Calculated properties

tetragonal NiTa3W2 (P4/mmm, tetragonal), [001]–[100] shear strain: +4.5%; DFT-PBEsol; density of states N(E) averaged over approximately EF ± 0.2 eV: 0.931 states/eV per atom; strain-induced change in total energy: 7.916 meV atom⁻¹; shearing stress: 3.577 GPa
SnWO5 (C2); MACE-MPA-0 (machine-learned potential); isotropic shear modulus μ (Hill approximation): 65.42 GPa; VRH Young's modulus: 166.0 GPa; Poisson's ratio (Voigt–Reuss–Hill average): 0.269; polycrystalline longitudinal sound velocity: 5.321 km/s; transverse sound velocity vt of the polycrystalline aggregate: 2.993 km/s; θD from the mean sound velocity: 428.0 K
trigonal PtS3SnTe (P3m1, trigonal); r2SCAN+rVV10; unit cell dimension a: 3.688 angstrom; c lattice constant: 11.70 angstrom; ρ_calc: 6.476 g/cm3; average nearest-neighbor distance ⟨dNN⟩: 2.554 angstrom
hexagonal Al2Pu (P6/mmm, hexagonal); rev-vdW-DF2 (remark: not the ground state); magnetic moment: 1.69 Bohr magnetons per atom
Nb2Mn3Pt (P63/mmc); PET-OMat-S (machine-learned potential); bulk elastic modulus: 213 GPa
trigonal Ca3Ge2O14Sc3Ta (P321, trigonal); TM (remark: doubtful: it includes the strain energy of another functional's geometry); E_f: -2.93 eV/atom
Ru2Rh2Cu2AlGa (P4mm); PET-OMat-S (machine-learned potential); bulk elastic modulus: 189 GPa
tetragonal Ga2TaZn (P4/mmm, tetragonal), lattice fixed to that of TaZnAl2; WC; density of states N(E) averaged over approximately EF ± 0.2 eV: 0.496 states/eV per atom
Ca2Al2O5 (Ima2), at 4 GPa; DFT (r2SCAN); mean atomic volume: 11.0 Å^3/atom
LaZnGa (C2/m); DFT-PBEsol; E_f: -0.55 eV/atom
tetragonal Ni3Rh5 (P4/mmm, tetragonal); DFT-PBEsol; density of states N(E) averaged over approximately EF ± 0.2 eV: 1.704 states/eV per atom
hexagonal CuLaPb (P6_3mc, hexagonal), +1.5% (10-10) biaxial strain, out-of-plane dimension fixed; hybrid DFT (HSE06); computed Eg: 0.00 eV
trigonal CoRu7W2 (P3m1, trigonal); HSEsol; magnetic moment: 0.16 Bohr magnetons per atom
orthorhombic ordered BaS0.25Se0.75 (Cmmm, orthorhombic); DFT (LDA); mean atomic volume: 33.5 Å^3/atom
hexagonal Ni7W (P-6m2, hexagonal); DFT (r2SCAN); mean atomic volume: 11.1 Å^3/atom
CsTaI6 (C2/m); DFT-PBEsol; softest optical mode frequency at q = 0 (negative if unstable): 23.87 cm^-1
orthorhombic NiRh6V5 (Immm, orthorhombic); r2SCAN+rVV10; computed Eg: 0.00 eV
monoclinic H8Mn3O12P2 (P2_1/c, monoclinic); DFT (r2SCAN) (remark: not the ground state; without LO-TO splitting); highest optical phonon frequency at Γ: 3367 cm^-1
magnesioferrite (Fe2MgO4); DFT-PBEsol (remark: not the ground state; doubtful); density of states N(E) averaged over approximately EF ± 0.4 eV: 0.831 states/eV per atom; spin polarization ratio near the Fermi energy: -9.94 %
Pt5Ag3 (Amm2), +1% biaxial strain in the (001) plane, other dimensions held; DFT (r2SCAN); average nearest-neighbor distance ⟨dNN⟩: 2.759 angstrom; minimum first-shell coordination distance d_min of Ag: 2.726 angstrom; longest Ag–X distance (X = first-shell neighbor): 2.953 angstrom
La5Ag4Sn (P4/mmm), +2.25% shear strain between [110] and [001]; DFT (LDA); density of states N(E) averaged over approximately EF ± 0.2 eV: 1.084 states/eV per atom
tetragonal As2CuTb (P4/nmm, tetragonal), (001) in-plane biaxial strain of -0.75%; SevenNet-l3i5 (machine-learned potential); mean atomic volume: 18.8 Å^3/atom; vs experimental value: unstrained As2CuTb (P4/nmm): volume = 18.83 Å³/atom (293 K, diffraction)
trigonal BeHg4MgSe6 (P3m1, trigonal); SevenNet-0 (machine-learned potential); E_f: -0.41 eV/atom
Mo2S3 (P21/m), +0.75% biaxial strain in the (001) plane; DFT-PBEsol; strain-induced change in total energy: 0.956 meV atom⁻¹; mean in-plane stress σ∥ (positive = tensile): 1.505 GPa
orthorhombic AgAl2LiSe8Sn2 (Imm2, orthorhombic), +1.5% strain applied along the [001] axis; DFT (LDA); absorption edge at α = 10 μm⁻¹: 2.023 eV; reflectance (589 nm): 29.91 %; real refractive index (589 nm): 3.332; extinction coefficient κ (λ = 589 nm): 0.502; real refractive index (193 nm): 1.591; extinction coefficient κ (λ = 193 nm): 2.040
hexagonal BeKP (P6_3/mmc, hexagonal); optPBE-vdW; harmonic average of the effective mass of holes over crystal directions: 0.429 m_e
rhombohedral CGaHf2 (R3m, rhombohedral); WC; computed Eg: 0.00 eV
hexagonal AsBa2Cu2P (P-6m2, hexagonal); DFT-PBEsol; computed Eg: 0.00 eV
BaZrPbO5 (C2/c); r2SCAN+rVV10 (remark: doubtful: it includes the strain energy of another functional's geometry); E_f: -2.60 eV/atom
orthorhombic CoMoTi (Imm2, orthorhombic); DFT-PBEsol (remark: without LO-TO splitting); highest optical phonon frequency at Γ: 282 cm^-1
trigonal CrN6Nb3Zr2 (P3m1, trigonal), (0001)-layered antiferromagnetic order; hybrid DFT (HSE06); density of states N(E) averaged over approximately EF ± 0.4 eV: 0.305 states/eV per atom; maximum local spin moment: 2.425 μ_B
tetragonal AuGaNiPt (P4/nmm, tetragonal); MACE-MPA-0 (machine-learned potential); E_f: -0.25 eV/atom